Simulation summary

rhombohedral NaSrFeIrO6 [R3, No. 146]
functional: r2SCAN+U
volume: 13.0 Å³ per atom

monoclinic MnTcOBr4 [P2/m, No. 10]
functional: r2SCAN+U+rVV10
volume: 24.1 Å³ per atom

chalcopyrite CuInSe2 [I-42d]
functional: HSE06
volume: 24.9 Å³ per atom
measured: volume 24.26 Å³/atom (diffraction)

CuUO4 [P21/c]
functional: r²SCAN
volume: 13.1 Å³ per atom

orthorhombic BiSI [Pnma, No. 62]
functional: r²SCAN
volume: 35.9 Å³ per atom

monoclinic AuPO4 [C2/c, No. 15]
functional: r²SCAN
volume: 14.2 Å³ per atom

Cs3HSe2O8 phase III
functional: r2SCAN+rVV10
volume: 18.8 Å³ per atom
measured: Cs3HSe2O8 (P21/m): volume 18.91 Å³/atom (diffraction)

tetragonal LaIr2Be2 [I4/mmm, No. 139]
functional: r²SCAN
volume: 16.0 Å³ per atom